First-principles data

1. cubic BaZrO3, +1% [111] uniaxial strain: HSE06@PBE calculated band gap 5.00 eV [experiment: unstrained BaZrO3 (perovskite, Pm-3m): band gap 5.0 eV (powder, optical spectroscopy)]